Fe8Sn (I4/mmm, No. 139), (001) surface, 3.6 Å thick layer
functional: LDA
net magnetic moment: 2.33 μB/atom

La2Pd6P (R-3m, No. 166), (0001) surface, 22.6 Å thick layer
functional: r²SCAN
density of states within about 0.2 eV of the Fermi level: 0.469 states/eV per atom

NiAs-type IrSn, Ca replacing Sn, 4.17% Ca substitution
functional: TASK
density of states within about 0.4 eV of the Fermi level: 0.386 states/eV per atom

Ba2YInSe5 (P2_1, No. 4), As replacing Se (next to 1 Y), site fraction 1/20
functional: PBEsol
theoretical widest gap near the Fermi level: 0.707 eV
theoretical gap between filled and empty levels: 0.000 eV
measured: undoped Ba2YInSe5 (Cmc21): band gap = 2.31 eV (powder, diffuse reflectance)

Au4Si (I-42m), (110) surface, 4.0 Å film
functional: r²SCAN
density of states within about 0.2 eV of the Fermi level: 0.207 states/eV per atom

ScZr2Co, thin film exposing the (100) face, around 9 Å in thickness, indices relative to the ordered structure's axes, outermost Co exchanged for Ir
functional: PBEsol
net magnetic moment: 0.02 μB/atom

Mg5Pd2Cu (Pbam), Al substituting for Mg (13-fold site), 1 in 20
functional: r²SCAN
density of states within about 0.4 eV of the Fermi level: 0.319 states/eV per atom

Ti4SnC2P (P-6m2, No. 187), (11-20) surface, 7.9 Å thick layer
functional: r²SCAN
surface energy: 2.23 J/m2

Ru2Rh3Pt4 (C2/m), (100) surface, 10.9 Å film
functional: r2SCAN+SOC
remark: doubtful: it includes the strain energy of another functional's geometry
surface energy: 2.90 J/m2

InBi2Se4 (R-3m, No. 166), two-dimensional structure, 2 ML
functional: LDA
density of states within about 0.2 eV of the Fermi level: 0.622 states/eV per atom

Zr3N2 (R3m, No. 160)
functional: r²SCAN
lattice constant a: 3.242 Å
lattice constant c: 24.05 Å
density: 6.867 g/cm³
mean distance to the nearest neighbour: 2.267 Å
shortest distance between two atoms: 2.248 Å

Ca8PdAu5Zn2 (Fmm2)
functional: MACE-MPA-0 (machine-learned potential)
bulk modulus: 41 GPa

Cs2NaTiCl6, thin film exposing the (110) face, ~11 Å thick, outermost Cl replaced by F
functional: PBEsol
mean distance to the nearest neighbour: 2.548 Å
height between the outermost atoms: 9.587 Å
distance from a replaced site to the nearest atom of the rest of the film: 1.830 Å

SrCuGa6 (P4/mmm, No. 123), neutral Ga-site vacancy (next to 2 Cu and 3 Ga), 32-atom simulation cell, with respect to the elemental phases
functional: r²SCAN
formation energy: 1.11 eV

Ba2SiS4 (Ama2, No. 40), Sb replacing Si, site fraction 1/4
functional: r2SCAN+D3(BJ)
substitution energy: 2.76 eV

La5SnTe4 (I4/m, No. 87), Lu replacing La (next to 1 Sn and 5 Te), site fraction 1/15
functional: rev-vdW-DF2
density of states within about 0.4 eV of the Fermi level: 0.499 states/eV per atom